First-principles data

HfGeTe (P4/nmm) by r2SCAN -> unscreened plasma frequency ω_p from the r²SCAN functional 2.80 eV, r2SCAN resistivity of a square wire of width 8 nm at room temperature 70.5 μΩ·cm, electrical resistivity due to phonon scattering at 77 K, calculated with Ziman's formula and the r2SCAN functional 4.41 μΩ·cm, phonon-limited temperature coefficient of resistivity α (r2SCAN, 300 K) 0.36 % per K, Drude relaxation time at room temperature (r2SCAN) 22.7 fs, r2SCAN electrical resistivity anisotropy ratio (max/min) 5.63
calcium monohydride (CaH) (P4/nmm, tetragonal) by r2SCAN -> unscreened plasma frequency ω_p from the r²SCAN functional 3.43 eV, r2SCAN resistivity of a square wire of width 8 nm at room temperature 18.5 μΩ·cm, electrical resistivity due to phonon scattering at 77 K, calculated with Ziman's formula and the r2SCAN functional 1.53 μΩ·cm, phonon-limited temperature coefficient of resistivity α (r2SCAN, 300 K) 0.449 % per K, Drude relaxation time at room temperature (r2SCAN) 37.2 fs, r2SCAN electrical resistivity anisotropy ratio (max/min) 3.87
Ca₃Al₂Ge₂ (Immm, orthorhombic) by r2SCAN -> unscreened plasma frequency ω_p from the r²SCAN functional 2.62 eV, r2SCAN resistivity of a square wire of width 8 nm at room temperature 51.5 μΩ·cm, electrical resistivity due to phonon scattering at 77 K, calculated with Ziman's formula and the r2SCAN functional 7.38 μΩ·cm, relative temperature coefficient of the electron-phonon resistivity, d(ln ρ)/dT, at room temperature 0.37 % per K, Drude relaxation time at room temperature (r2SCAN) 14.6 fs, r2SCAN electrical resistivity anisotropy ratio (max/min) 11.61
MoSi2-type Ti₂Pd by r2SCAN -> unscreened plasma frequency ω_p from the r²SCAN functional 4.60 eV, r2SCAN resistivity of a square wire of width 8 nm at room temperature 26.0 μΩ·cm, electrical resistivity due to phonon scattering at 77 K, calculated with Ziman's formula and the r2SCAN functional 2.35 μΩ·cm, phonon-limited temperature coefficient of resistivity α (r2SCAN, 300 K) 0.37 % per K, Drude relaxation time at room temperature (r2SCAN) 15.0 fs, r2SCAN electrical resistivity anisotropy ratio (max/min) 1.44
Ti₆BeTe₂ (P6̄2m, hexagonal) by r2SCAN -> unscreened plasma frequency ω_p from the r²SCAN functional 1.57 eV, r2SCAN resistivity of a square wire of width 8 nm at room temperature 125.4 μΩ·cm, electrical resistivity due to phonon scattering at 77 K, calculated with Ziman's formula and the r2SCAN functional 16.32 μΩ·cm, phonon-limited temperature coefficient of resistivity α (r2SCAN, 300 K) 0.38 % per K, Drude scattering time τ at room temperature 14.3 fs, r2SCAN electrical resistivity anisotropy ratio (max/min) 1.8
LaGa₂ (P6/mmm, hexagonal) by r2SCAN -> unscreened plasma frequency ω_p from the r²SCAN functional 3.84 eV, r2SCAN resistivity of a square wire of width 8 nm at room temperature 62.4 μΩ·cm, electrical resistivity due to phonon scattering at 77 K, calculated with Ziman's formula and the r2SCAN functional 11.33 μΩ·cm, phonon-limited temperature coefficient of resistivity α (r2SCAN, 300 K) 0.34 % per K, Drude relaxation time at room temperature (r2SCAN) 6.2 fs, maximum-to-minimum directional resistivity ratio 2.09
Pd₃AuTl₂Se (I4/mmm, tetragonal) by r2SCAN -> unscreened plasma frequency ω_p from the r²SCAN functional 2.33 eV, r2SCAN resistivity of a square wire of width 8 nm at room temperature 76.9 μΩ·cm, electrical resistivity due to phonon scattering at 77 K, calculated with Ziman's formula and the r2SCAN functional 17.10 μΩ·cm, phonon-limited temperature coefficient of resistivity α (r2SCAN, 300 K) 0.345 % per K, Drude relaxation time at room temperature (r2SCAN) 10.8 fs, maximum-to-minimum directional resistivity ratio 11.44
Cr3Si-type Nb₃Sb by r2SCAN -> unscreened plasma frequency ω_p from the r²SCAN functional 2.37 eV, r2SCAN resistivity of a square wire of width 8 nm at room temperature 104.3 μΩ·cm, electrical resistivity due to phonon scattering at 77 K, calculated with Ziman's formula and the r2SCAN functional 9.81 μΩ·cm, phonon-limited temperature coefficient of resistivity α (r2SCAN, 300 K) 0.37 % per K, Drude scattering time τ at room temperature 11.6 fs, r2SCAN electrical resistivity anisotropy ratio (max/min) 1
Re₃Os (P6₃/mmc, hexagonal) by r2SCAN -> unscreened plasma frequency ω_p from the r²SCAN functional 6.90 eV, r2SCAN resistivity of a square wire of width 8 nm at room temperature 16.1 μΩ·cm, electrical resistivity due to phonon scattering at 77 K, calculated with Ziman's formula and the r2SCAN functional 2.36 μΩ·cm, phonon-limited temperature coefficient of resistivity α (r2SCAN, 300 K) 0.36 % per K, Drude relaxation time at room temperature (r2SCAN) 6.7 fs, maximum-to-minimum directional resistivity ratio 1.59
NiAs-type aluminium phosphide (P6₃/mmc, hexagonal) by r2SCAN -> unscreened plasma frequency ω_p from the r²SCAN functional 3.10 eV, r2SCAN resistivity of a square wire of width 8 nm at room temperature 47.7 μΩ·cm, electrical resistivity due to phonon scattering at 77 K, calculated with Ziman's formula and the r2SCAN functional 3.23 μΩ·cm, phonon-limited temperature coefficient of resistivity α (r2SCAN, 300 K) 0.40 % per K, Drude relaxation time at room temperature (r2SCAN) 14.6 fs, maximum-to-minimum directional resistivity ratio 1.80
niobium subcarbide (Nb₂C) (P3̄m1, trigonal) by r2SCAN -> unscreened plasma frequency ω_p from the r²SCAN functional 3.12 eV, r2SCAN resistivity of a square wire of width 8 nm at room temperature 51.9 μΩ·cm, electrical resistivity due to phonon scattering at 77 K, calculated with Ziman's formula and the r2SCAN functional 2.51 μΩ·cm, phonon-limited temperature coefficient of resistivity α (r2SCAN, 300 K) 0.41 % per K, Drude relaxation time at room temperature (r2SCAN) 21.6 fs, r2SCAN electrical resistivity anisotropy ratio (max/min) 1.19
rhenium trioxide (ReO₃) (P6₃22, hexagonal) by r2SCAN -> unscreened plasma frequency ω_p from the r²SCAN functional 3.36 eV, r2SCAN resistivity of a square wire of width 8 nm at room temperature 41.0 μΩ·cm, electrical resistivity due to phonon scattering at 77 K, calculated with Ziman's formula and the r2SCAN functional 1.34 μΩ·cm, phonon-limited temperature coefficient of resistivity α (r2SCAN, 300 K) 0.51 % per K, Drude relaxation time at room temperature (r2SCAN) 24.6 fs, maximum-to-minimum directional resistivity ratio 1.27 [observed: ReO3 (Pm-3m): plasma energy = 5.5 eV (by Drude analysis of optical data, on a bulk sample)]
Li₄RuH₅ (I4/m, tetragonal) by r2SCAN -> unscreened plasma frequency ω_p from the r²SCAN functional 3.56 eV, r2SCAN resistivity of a square wire of width 8 nm at room temperature 11.3 μΩ·cm, electrical resistivity due to phonon scattering at 77 K, calculated with Ziman's formula and the r2SCAN functional 1.23 μΩ·cm, phonon-limited temperature coefficient of resistivity α (r2SCAN, 300 K) 0.511 % per K, Drude relaxation time at room temperature (r2SCAN) 25.1 fs, maximum-to-minimum directional resistivity ratio 7.03
LaSiH (Cmcm, orthorhombic) by r2SCAN -> unscreened plasma frequency ω_p from the r²SCAN functional 2.64 eV, r2SCAN resistivity of a square wire of width 8 nm at room temperature 51.5 μΩ·cm, electrical resistivity due to phonon scattering at 77 K, calculated with Ziman's formula and the r2SCAN functional 4.16 μΩ·cm, phonon-limited temperature coefficient of resistivity α (r2SCAN, 300 K) 0.421 % per K, Drude relaxation time at room temperature (r2SCAN) 20.4 fs, r2SCAN electrical resistivity anisotropy ratio (max/min) 1.96
Hf₂SiAsTe₂ (P4̄m2, tetragonal) by r2SCAN -> unscreened plasma frequency ω_p from the r²SCAN functional 3.89 eV, r2SCAN resistivity of a square wire of width 8 nm at room temperature 25.2 μΩ·cm, electrical resistivity due to phonon scattering at 77 K, calculated with Ziman's formula and the r2SCAN functional 2.24 μΩ·cm, phonon-limited temperature coefficient of resistivity α (r2SCAN, 300 K) 0.38 % per K, Drude relaxation time at room temperature (r2SCAN) 19.6 fs, r2SCAN electrical resistivity anisotropy ratio (max/min) 36.39
Zr3O (R-3c) by r2SCAN -> unscreened plasma frequency ω_p from the r²SCAN functional 2.13 eV, r2SCAN resistivity of a square wire of width 8 nm at room temperature 54.9 μΩ·cm, electrical resistivity due to phonon scattering at 77 K, calculated with Ziman's formula and the r2SCAN functional 8.17 μΩ·cm, phonon-limited temperature coefficient of resistivity α (r2SCAN, 300 K) 0.37 % per K, Drude relaxation time at room temperature (r2SCAN) 18.7 fs, maximum-to-minimum directional resistivity ratio 2.30
MgIr₄Al₃ (P4/mmm, tetragonal) by r2SCAN -> unscreened plasma frequency ω_p from the r²SCAN functional 5.96 eV, r2SCAN resistivity of a square wire of width 8 nm at room temperature 13.2 μΩ·cm, ρ_ph(77 K) from Ziman's resistivity formula 0.22 μΩ·cm, phonon-limited temperature coefficient of resistivity α (r2SCAN, 300 K) 0.39 % per K, Drude relaxation time at room temperature (r2SCAN) 84.7 fs, r2SCAN electrical resistivity anisotropy ratio (max/min) 1.06
RbBaNiH₆ (F4̄3m, cubic) by r2SCAN -> unscreened plasma frequency ω_p from the r²SCAN functional 2.38 eV, r2SCAN resistivity of a square wire of width 8 nm at room temperature 61.7 μΩ·cm, electrical resistivity due to phonon scattering at 77 K, calculated with Ziman's formula and the r2SCAN functional 4.66 μΩ·cm, phonon-limited temperature coefficient of resistivity α (r2SCAN, 300 K) 0.507 % per K, Drude relaxation time at room temperature (r2SCAN) 33.0 fs, r2SCAN electrical resistivity anisotropy ratio (max/min) 1
LiMgIrAl (R-3m) by r2SCAN -> unscreened plasma frequency ω_p from the r²SCAN functional 5.79 eV, r2SCAN resistivity of a square wire of width 8 nm at room temperature 18.7 μΩ·cm, electrical resistivity due to phonon scattering at 77 K, calculated with Ziman's formula and the r2SCAN functional 1.34 μΩ·cm, phonon-limited temperature coefficient of resistivity α (r2SCAN, 300 K) 0.38 % per K, Drude relaxation time at room temperature (r2SCAN) 16.1 fs, r2SCAN electrical resistivity anisotropy ratio (max/min) 1.92
RuSb (Pnma, orthorhombic) by r2SCAN -> unscreened plasma frequency ω_p from the r²SCAN functional 3.84 eV, r2SCAN resistivity of a square wire of width 8 nm at room temperature 39.7 μΩ·cm, electrical resistivity due to phonon scattering at 77 K, calculated with Ziman's formula and the r2SCAN functional 10.32 μΩ·cm, phonon-limited temperature coefficient of resistivity α (r2SCAN, 300 K) 0.349 % per K, Drude relaxation time at room temperature (r2SCAN) 6.3 fs, maximum-to-minimum directional resistivity ratio 2.87
BaCd₂Ge₂ (I4/mmm, tetragonal) by r2SCAN -> unscreened plasma frequency ω_p from the r²SCAN functional 3.14 eV, r2SCAN resistivity of a square wire of width 8 nm at room temperature 92.9 μΩ·cm, electrical resistivity due to phonon scattering at 77 K, calculated with Ziman's formula and the r2SCAN functional 11.52 μΩ·cm, phonon-limited temperature coefficient of resistivity α (r2SCAN, 300 K) 0.34 % per K, Drude scattering time τ at room temperature 9.4 fs, r2SCAN electrical resistivity anisotropy ratio (max/min) 1.18
Y₄CS₃ (I4/mmm, tetragonal) by r2SCAN -> unscreened plasma frequency ω_p from the r²SCAN functional 4.80 eV, r2SCAN resistivity of a square wire of width 8 nm at room temperature 36.9 μΩ·cm, electrical resistivity due to phonon scattering at 77 K, calculated with Ziman's formula and the r2SCAN functional 3.72 μΩ·cm, phonon-limited temperature coefficient of resistivity α (r2SCAN, 300 K) 0.38 % per K, Drude relaxation time at room temperature (r2SCAN) 8.1 fs, r2SCAN electrical resistivity anisotropy ratio (max/min) 1.37
ThCd3 (P63/mmc) by r2SCAN -> unscreened plasma frequency ω_p from the r²SCAN functional 3.57 eV, r2SCAN resistivity of a square wire of width 8 nm at room temperature 62.5 μΩ·cm, electrical resistivity due to phonon scattering at 77 K, calculated with Ziman's formula and the r2SCAN functional 9.41 μΩ·cm, phonon-limited temperature coefficient of resistivity α (r2SCAN, 300 K) 0.34 % per K, Drude relaxation time at room temperature (r2SCAN) 9.4 fs, maximum-to-minimum directional resistivity ratio 1.10
titanium arsenide (TiAs) (P6₃/mmc, hexagonal) by r2SCAN -> unscreened plasma frequency ω_p from the r²SCAN functional 2.58 eV, r2SCAN resistivity of a square wire of width 8 nm at room temperature 53.5 μΩ·cm, electrical resistivity due to phonon scattering at 77 K, calculated with Ziman's formula and the r2SCAN functional 3.96 μΩ·cm, phonon-limited temperature coefficient of resistivity α (r2SCAN, 300 K) 0.39 % per K, Drude scattering time τ at room temperature 20.0 fs, r2SCAN electrical resistivity anisotropy ratio (max/min) 1.39